Sb3SiV2 (#115)
functional: PBEsol
computed band-gap energy: 0.00 eV

paramontroseite VO2 (Pnma), -1.2% biaxial strain in the (010) plane
functional: SevenNet-0 (machine-learned potential)
remark: doubtful: it relaxed to a cell whose proportions differ from the given one's by over 8%
lowest zone-centre optic mode frequency (negative when imaginary): 44.68 cm⁻¹

CuMg2 (#194)
functional: MS1
computed band-gap energy: 0.00 eV
observed: CuMg2 (Fddd): band gap 0 eV (metallic, no gap)

Ag3Cd (#187)
functional: LDA
enthalpy of formation: -0.02 eV per atom

Ge2La2NSc2 (#139)
functional: rSCAN
N(E) within ~0.2 eV of EF: 0.806 states/eV per atom

Al3AsGaN3 (#8), at 4 GPa
functional: r2SCAN
mean atomic volume: 13.0 A^3/atom

LuO7ScTi2 (#5)
functional: r2SCAN
average bond length from Lu to its 6 closest atoms: 2.214 angstrom
average bond length from Sc to its 6 closest atoms: 2.132 angstrom

BIn4P2Sb3 (#160)
functional: PBEsol
bulk modulus K: 54 GPa

CrF3O3Rb3 (#146)
functional: HSE06+BSE
ground-state direct-exciton binding energy: 3.793 eV
photon energy of the first optically allowed exciton resonance: 2.736 eV

CuInPdTi (#216)
functional: OFR2
N(E) within ~0.2 eV of EF: 0.508 states/eV per atom
mean magnitude of the group velocity on the Fermi surface: 3.459 10⁵ m/s

AuBS2 (#4)
functional: SCAN0
computed band-gap energy: 2.34 eV

alpha-BH4Na (#216)
functional: DSH
computed band-gap energy: 10.04 eV

GeNi2Y (#194)
functional: r2SCAN
crystallographic density Dx: 7.137 g cm⁻³
mean nearest-neighbour (NN) spacing: 2.503 angstrom
lattice parameter a: 4.052 angstrom
average distance from the Ge site to its 6 nearest neighbors: 2.399 angstrom

F6MnRb2V (#225)
functional: r2SCAN
remark: without LO-TO splitting
top zone-centre optical mode: 496 cm⁻¹

CdMgS2SeSn (#8)
functional: HSE06
mixing energy relative to MgCdSnS3 and MgCdSnSe3 in the P3m1 structure: 5.545 meV atom⁻¹

Ag2ZnSiS2Te2 (Fmm2)
functional: rev-vdW-DF2
remark: doubtful: it includes the strain energy of another functional's geometry
enthalpy of formation: -0.26 eV per atom

ordered In0.6Ga0.4As0.4P0.6 (#160)
functional: SevenNet-0 (machine-learned potential)
Hill-averaged shear modulus GH: 21.90 GPa
isotropic Young's modulus in the Voigt–Reuss–Hill (VRH) scheme: 57.66 GPa
single-crystal elastic constant C11: 84.65 GPa
single-crystal elastic constant C12: 38.83 GPa
single-crystal elastic constant C13: 34.83 GPa
single-crystal elastic constant C33: 85.73 GPa

GeMoSi (#153), at 9 GPa
functional: optB88-vdW
mean atomic volume: 14.0 A^3/atom

wurtzite GaP, at 0.5 GPa
functional: PBEsol+D4
mean atomic volume: 19.6 A^3/atom
observed: GaP (F-43m) at ambient pressure: volume 20.24 Å³/atom (diffraction)

AlNi2 (#36)
functional: MACE-MPA-0 (machine-learned potential)
lowest zone-centre optic mode frequency (negative when imaginary): 87.50 cm⁻¹

MgPSbSi (#24)
functional: HSE06
computed band-gap energy: 1.33 eV

MgSSe2Zn2 (#8)
functional: r²SCAN+D3(BJ)-ATM
computed lowest direct band-gap energy E_dir: 2.493 eV

ordered Mg0.2Hg0.2Zn0.6S (#160)
functional: HSE06
computed band-gap energy: 2.00 eV

ordered AgGe2Sb2.5As0.5 (#8)
functional: HSE06
N(E) within ~0.4 eV of EF: 0.117 states/eV per atom